{"formula": "D022 VAl3", "sg": "I4/mmm", "xc": "GGA-PBE", "mean Fermi velocity [10⁵ m/s]": 2.150}
{"formula": "Ca3Al2Si2", "sg": "Immm", "xc": "r²SCAN", "density [g/cm³]": 2.229, "mean distance to the nearest neighbour [Å]": 2.780, "lattice constant a [Å]": 4.084, "lattice constant b [Å]": 4.554, "lattice constant c [Å]": 18.46, "mean distance from the Ca site to its first shell of neighbours [Å]": 3.253, "measured": "a = 4, b = 4.576, c = 18.24 Å (diffraction, on the paper's own axes)"}
{"formula": "Ni3Sn", "sg": "P63/mmc", "xc": "PET-OMat-S (machine-learned potential)", "volume [Å³/atom]": 12.9, "measured": "volume 12.89 Å³/atom (diffraction)"}
{"formula": "ordered PtTe₀.₇₅S₀.₂₅", "sg": "I4̄2m", "xc": "PET-OMAD-S (machine-learned potential)", "volume [Å³/atom]": 24.2}
{"formula": "B1 magnesium selenide", "case": "+3% uniaxial strain along [110]", "xc": "HSE06@PBE", "computed smallest direct gap [eV]": 3.256, "measured": "unstrained MgSe (zinc blende, F-43m): band gap 4.05 eV (300 K)"}
{"formula": "rocksalt barium telluride", "case": "-1% biaxial strain in the (110) plane", "xc": "PET-OMat-S+D3(BJ) (machine-learned potential)", "volume [Å³/atom]": 42.2, "measured": "unstrained BaTe (Fm-3m): volume 42.62 Å³/atom (diffraction)"}
{"formula": "hexagonal tungsten carbide", "xc": "r²SCAN", "volume [Å³/atom]": 10.4, "measured": "volume 10.32 Å³/atom (diffraction)"}
{"formula": "ordered Sc₀.₅Al₀.₅N", "sg": "P3m1", "xc": "r²SCAN", "volume [Å³/atom]": 12.4}
{"formula": "Ag2AuGe", "sg": "F-43m", "case": "on the lattice of Li2AuGe", "xc": "r²SCAN", "mean distance to the nearest neighbour [Å]": 2.672, "mean distance from the Ag site to its 8 nearest neighbours [Å]": 2.672}
{"formula": "SbAlN2", "sg": "R-3m", "xc": "GGA-PBEsol", "density of states within about 0.2 eV of the Fermi level [states/eV per atom]": 0.167, "mean Fermi velocity [10⁵ m/s]": 5.418, "shear modulus (Hill average) [GPa]": 65.59, "Young's modulus (Hill average) [GPa]": 175.4, "elastic constant C11 [GPa]": 276.0, "elastic constant C12 [GPa]": 105.7}
{"formula": "SrGaSiH", "sg": "P3m1", "xc": "GGA-PBEsol", "remark": "without LO-TO splitting", "highest zone-center phonon frequency [cm-1]": 1107}
{"formula": "ScAlRh₂", "sg": "P4/mmm", "xc": "PET-OMAD-S (machine-learned potential)", "shear modulus (Hill average) [GPa]": 77.69, "Young's modulus (Hill average) [GPa]": 201.7, "highest zone-centre vibration of the computed cell [cm⁻¹]": 307.2, "Poisson's ratio (Hill average)": 0.298, "longitudinal speed of sound in a polycrystal [km/s]": 5.836, "transverse speed of sound in a polycrystal [km/s]": 3.130}
{"formula": "B2 ZrRu", "sg": "Pm3̄m", "xc": "GGA-PBE", "remark": "without LO-TO splitting", "highest zone-center phonon frequency [cm-1]": 181}
{"formula": "TiTaCN", "sg": "P4/mmm", "xc": "GGA-PBE", "density of states within about 0.2 eV of the Fermi level [states/eV per atom]": 0.352, "mean Fermi velocity [10⁵ m/s]": 7.765}
{"formula": "CaAl2Si2-type BaMg2As2", "sg": "P-3m1", "xc": "GGA-PBEsol", "volume [Å³/atom]": 26.4}
{"formula": "B2 TiRu", "sg": "Pm3̄m", "xc": "GGA-PBE", "density of states within about 0.4 eV of the Fermi level [states/eV per atom]": 0.300}
{"formula": "InAl2BN4", "sg": "P-42m", "case": "+2% uniaxial strain along [001]", "xc": "PET-MAD-S 1.6 (machine-learned potential)", "volume [Å³/atom]": 10.3}
{"formula": "2H-tin disulfide", "xc": "optB86b-vdW", "mean electron effective mass [m_e]": 0.40}
{"formula": "rhombohedral Sb", "sg": "R-3m", "case": "-1% biaxial strain in the (0001) plane", "xc": "r²SCAN", "remark": "doubtful", "density of states within about 0.2 eV of the Fermi level [states/eV per atom]": 0.101}
{"formula": "α-Ti", "sg": "P63/mmc", "case": "-2.4% biaxial strain in the (0001) plane", "xc": "GGA-PBE", "volume [Å³/atom]": 16.9, "measured": "unstrained Ti (P63/mmc): volume 17.64 Å³/atom (diffraction)"}
{"formula": "Al3P2Sb", "sg": "I-4m2", "case": "+1.6% biaxial strain in the (001) plane", "xc": "PBE+D3", "computed smallest direct gap [eV]": 1.153}
{"formula": "bcc niobium", "xc": "PET-OMAD-S (machine-learned potential)", "shear modulus (Hill average) [GPa]": 22.19, "Young's modulus (Hill average) [GPa]": 63.40, "elastic constant C11 [GPa]": 196.3, "elastic constant C12 [GPa]": 123.0, "elastic constant C44 [GPa]": 15.66, "Poisson's ratio (Hill average)": 0.428, "measured": "shear modulus 37.5 GPa (bcc, polycrystal, 298 K, commercial purity), Young's modulus 105 GPa (293 K, isotropic aggregate), C11 246 GPa (single crystal, 298 K, adiabatic), C12 135 GPa (bcc), C44 28.7 GPa (bcc, 298 K), Poisson's ratio 0.38 (annealed)"}
{"formula": "Cs3KF4", "sg": "Pm-3m", "xc": "WC", "mean electron effective mass [m_e]": 0.45}
{"formula": "yttrium hexaboride", "sg": "Pm3̄m", "case": "at 5 GPa", "xc": "GGA-PBE", "density of states within about 0.2 eV of the Fermi level [states/eV per atom]": 0.118}